DFT results

TiPt2Pd [P4mm] by MACE-MPA-0 (machine-learned potential) → isotropic shear modulus μ (Hill approximation) 59.39 GPa, VRH Young's modulus 162.5 GPa, c11 288.8 GPa, c12 127.4 GPa, c13 184.6 GPa, c33 286.8 GPa
rutile GeO₂, uniaxial [100] strain of +1.6%, laterally clamped by HSE06@PBE → theoretical band gap 2.81 eV [expt.: unstrained GeO2 (rutile, P42/mnm): band gap = 4.68 eV (10 K, optical absorption)]